TiIrAl2 in I-4m2, on the lattice of TiAgAl2 | DFT-PBEsol | mean distance to the nearest neighbour: 2.748 Å | mean distance from the Ir site to its 12 nearest neighbours: 2.830 Å
magnesium sulfide in P6₃mc | PET-OMat-S+D3(BJ) (machine-learned potential) | volume: 22 Å³ per atom; vs experimental value: MgS (Fm-3m): volume = 17.61 Å³/atom (diffraction)
vacancy-ordered double perovskite rubidium hexachlorotitanate in Fm3̄m | DFT-PBEsol | lowest optical phonon at the zone centre (negative if imaginary): 43.05 cm⁻¹
Al₄CuTi in I4/mmm | PET-OMAD-S (machine-learned potential) | formation energy: 0.0 eV per atom